DFT results

Mg3Ru2 (P4132); SevenNet-l3i5 (machine-learned potential); formation enthalpy: -0.11 eV atom⁻¹
TiVW₂N₂ (C222); PET-OMat-S (machine-learned potential); formation enthalpy: -0.60 eV atom⁻¹
HfZrTaN₃ (P2₁/m); PET-OMat-S (machine-learned potential); formation enthalpy: -1.53 eV atom⁻¹
LiPb₂ReO₆ (Fm-3m); PBE; formation enthalpy: -1.56 eV atom⁻¹
Ga2TeSe (P-3m1); MACE-MPA-0+D3(BJ) (machine-learned potential); formation enthalpy: -0.44 eV atom⁻¹
Pb₅Sn₅S₆Te₄ (Cm); PET-OMAD-S (machine-learned potential); formation enthalpy: -0.41 eV atom⁻¹
antiperovskite Ti₃AlC; PBEsol; formation enthalpy: -0.65 eV atom⁻¹
Hg₃SSeTe (P3m1); SevenNet-0 (machine-learned potential); formation enthalpy: -0.16 eV atom⁻¹
Ag₂CuSn (P3m1); SevenNet-0 (machine-learned potential); formation enthalpy: 0.13 eV atom⁻¹
Mg₂Mn₂N (P4/mmm); PET-OMat-S (machine-learned potential) (remark: not the ground state); formation enthalpy: 0.00 eV atom⁻¹
Sn₂Mo₃Ge₅ (I-4m2); PET-OMat-S (machine-learned potential); formation enthalpy: 0.53 eV atom⁻¹
Ba3Fe2O5 (Immm); PBE+U; formation enthalpy: -2.37 eV atom⁻¹
Sn2Mo2SSe7 (P3m1); PBE+D3(BJ); formation enthalpy: -0.31 eV atom⁻¹
HfZr₄C₂N₃ (Cm); PBE; formation enthalpy: -1.46 eV atom⁻¹
W₂TaN₃ (Immm); PBE (remark: doubtful: it includes the strain energy of another functional's geometry); formation enthalpy: -0.28 eV atom⁻¹
ZrTiO4 (P21212); PBEsol (remark: doubtful: it includes the strain energy of another functional's geometry); formation enthalpy: -3.27 eV atom⁻¹; vs experimental value: ZrTiO4 (Pbcn): formation enthalpy -2024.1 kJ/mol (298 K)
Li₂NbOF₅ (P3₁); LDA (remark: doubtful: it includes the strain energy of another functional's geometry); formation enthalpy: -3.23 eV atom⁻¹
ordered W₀.₇₅Mo₀.₂₅Si₂ (P2/m); vdW-DF-cx (remark: doubtful: it includes the strain energy of another functional's geometry); formation enthalpy: -0.41 eV atom⁻¹
ordered In₀.₅Al₀.₅Sb (R3m); PBEsol; formation enthalpy: -0.08 eV atom⁻¹
potassium hexaiodotellurate (Fm-3m); MACE-MPA-0 (machine-learned potential); formation enthalpy: -0.90 eV atom⁻¹
AgBiO₂ (C2/c); revPBE (remark: doubtful: it includes the strain energy of another functional's geometry); formation enthalpy: -0.61 eV atom⁻¹
SrSc₂TiO₆ (R32); PBEsol; formation enthalpy: -3.16 eV atom⁻¹
Au₃Mg (Pm-3m); LDA; formation enthalpy: -0.42 eV atom⁻¹
Ba₂RuTaO₆ (P4/mmm); PBE (remark: doubtful: it includes the strain energy of another functional's geometry); formation enthalpy: -2.38 eV atom⁻¹
Ta2MoC3 (C2/m); PET-OMat-S (machine-learned potential); formation enthalpy: -0.39 eV atom⁻¹
ordered SnS₁.₂₅Se₀.₇₅ (Pm), Pm ordering, 54% unlike pairs; revTPSS (remark: doubtful: it includes the strain energy of another functional's geometry); formation enthalpy: -0.43 eV atom⁻¹
MgO (Fm-3m); revPBE; formation enthalpy: -2.53 eV atom⁻¹; vs experimental value: formation enthalpy -143.9 kcal/mol (rock salt)
KBaTiNbO₆ (F-43m); MACE-MPA-0 (machine-learned potential); formation enthalpy: -2.90 eV atom⁻¹
c-boron phosphide; rSCAN (remark: doubtful: it includes the strain energy of another functional's geometry); formation enthalpy: -0.49 eV atom⁻¹; vs experimental value: formation enthalpy -115 kJ/mol (give or take 0.024, from β-rhombohedral boron and white phosphorus, at 298 K, by fluorine combustion calorimetry)
Ti₂Si₄C₅ (R-3m); r2SCAN (remark: doubtful: it includes the strain energy of another functional's geometry); formation enthalpy: -0.32 eV atom⁻¹
Mo₃ZrS₈ (P-6m2); rev-vdW-DF2; formation enthalpy: -1.09 eV atom⁻¹
In₄Ga₃P₆As (Cm); r2SCAN+D3(BJ) (remark: doubtful: it includes the strain energy of another functional's geometry); formation enthalpy: -0.40 eV atom⁻¹